Simulation summary

compound; symmetry; system; measured; method; remark; net moment [μB/atom]
orthorhombic Cu2MnGeS4; -; -; -; r²SCAN; -; 0.6
rhombohedral NiO8ICl; #146; atomically thin sheet, N = 2 layers; -; PBE0; -; 0.2
rhombohedral CoAg (11-20) surface; #166; slab thickness = 8.1 Å; -; WC; -; 0.9
cubic CoNiSi (110) surface; #216; slab thickness = 5.7 Å; -; GGA-PBEsol; -; 0.5
cubic FeSi2 (iron disilicide); #225; (111) facet, slab thickness = 15.6 Å; -; RPBE; -; 0.0
orthorhombic HfTiVN3 (010) surface; #44; slab thickness = 8.7 Å; -; GGA-PBE; doubtful; 0.1
orthorhombic SrPbHfRuO6; #47; -; -; GGA-PBE; doubtful; 0.2
NiSi2 (nickel disilicide); -; (111)-oriented film, ≈12 Å thick, Si → Ti substitution at the outermost Si sites; -; revPBE; -; 0.0
monoclinic Co4PdPtNi8; #10; -; -; GGA-PBEsol; -; 0.9
rhombohedral Li2MgMn3O8; #166; -; Li2MgMn3O8 (P4332): net moment = 0.643 μB/atom (roughly, at 1.8 K, by magnetisation measurements, on a polycrystal); r²SCAN; -; 0.6
tetragonal FeCo2Ni; #123; -; -; GGA-PBEsol; -; 1.6
MgCdHf2Re4Fe4; P1; -; -; AM05; -; 0.4
cubic MnRe3Ni8In4; #221; -; -; GGA-PBE; -; 0.4
monoclinic ZrVSe2Te2; #6; atomically thin sheet, N = 2 layers; -; r²SCAN; -; 0.2
Fe6Sn3SiGe2; P3m1; -; -; RPBE; -; 0.7
trigonal InTiAs2 (11-20) surface; #156; slab thickness = 6.3 Å; -; GGA-PBEsol; -; 0.1
L10 FeNi (110) surface; #123; slab thickness = 8.7 Å; -; GGA-PBEsol; -; 1.7
cubic CoNi3Al4; #229; -; -; GGA-PBEsol; -; 0.1
monoclinic CoFe (010) surface; #11; slab thickness = 11.8 Å; -; WC; -; 2.2
L11 NiCu; R-3m; (11-20) surface, 3.7 Å film; -; GGA-PBEsol; doubtful; 0.2
orthorhombic Fe3CoPdNi; #38; -; -; GGA-PBEsol; -; 1.7
monoclinic WTiV2O8; #6; -; -; GGA-PBE; -; 0.3
tetragonal CsMoFeP2 (100) surface; #119; slab thickness = 3.9 Å; -; GGA-PBE; doubtful; 0.2
rhombohedral MnFe3; #166; -; -; GGA-PBEsol; -; 1.8
rhombohedral GeCr2SiTe6; #146; atomically thin sheet, N = 2 layers; -; LDA; -; 0.6
rhombohedral RhCo (11-20) surface; #166; slab thickness = 3.9 Å; -; GGA-PBEsol; -; 1.2
CdNiO2; P3m1; (11-20) surface, 6.5 Å film; -; GGA-PBE; -; 0.5
TiNbO4; -; (100)-oriented film, ~10 Å slab cut parallel to {110} of the tetragonal parent structure, with Se occupying the outermost O sites; -; GGA-PBEsol; -; 0.1
CrCl3 (chromium(III) chloride); -; atomically thin sheet; -; r²SCAN; -; 0.8
MnGe; P213; (001) surface, 4.7 Å film; -; GGA-PBEsol; -; 1.2
rhombohedral AgCrS2 (silver chromium disulfide); #160; -; -; LDA; -; 0.8
CoPd; Pmmn; -; CoPd (alloy, Fm-3m): saturation moment per atom = 1.165 μB (magnetic induction); LDA; -; 1.1